Computed values

When Au3TaTe4 (P-42m) (-1% biaxial strain in the (001) plane) is calculated with MACE-MPA-0 (machine-learned potential) (remark: doubtful: it relaxed to a cell whose proportions differ from the given one's by over 8%), the cell volume per atom is 30.7 A^3/atom.
We ran PET-OMAD-S (machine-learned potential) on monoclinic Zn₄Pb₄Se₂Te₃S₃ (#6) (remark: doubtful: the cells may differ in a second way, such as a distortion that only some of them made, so their differences needn't come from the stated change) and found that its cell volume per atom is 26.2 A^3/atom.
When tetragonal AlTaTi₂ (#123) is calculated with mBEEF, the cell volume per atom is 16.5 A^3/atom.
When monoclinic Al₅GaP₄As₂ (#8) (+2% biaxial strain in the (001) plane) is calculated with DFT (LDA), the cell volume per atom is 21.2 A^3/atom.
We ran SCAN on cubic SnRuLa₃ (#221) and found that its cell volume per atom is 31.7 A^3/atom.
We ran DFT-r2SCAN on tetragonal Al₄Ni₂PtIr (#107) and found that its cell volume per atom is 13.0 A^3/atom.
When Be3N2 (P63/mmc) (+3% biaxial strain in the (0001) plane) is calculated with DFT-PBEsol, the cell volume per atom is 7.2 A^3/atom. When unstrained Be3N2 (Ia-3) is measured, the volume is 6.75 Å³/atom (diffraction).
When Hf3PbC2 (P63/mmc) is calculated with PET-MAD-S 1.6 (machine-learned potential), the cell volume per atom is 16.0 A^3/atom.
We ran DFT-PBEsol on Sb3Se3O (P63/m) and found that its cell volume per atom is 25.6 A^3/atom.
We ran GFN1-xTB (tight binding) on TiO2(B) (C2/m) (-1% uniaxial strain along [100]) and found that its cell volume per atom is 10.5 A^3/atom. Measurements on unstrained TiO2 (P42/mnm) find a volume of 10.39 Å³/atom (diffraction).
When tetragonal Al₂Pd₂La (#129) (+1.5% biaxial strain in the (001) plane) is calculated with DFT-PBEsol, the cell volume per atom is 19.4 A^3/atom.
When triclinic PtNi₃Pd₈ (#1) is calculated with EAM (force field), the cell volume per atom is 14.0 A^3/atom.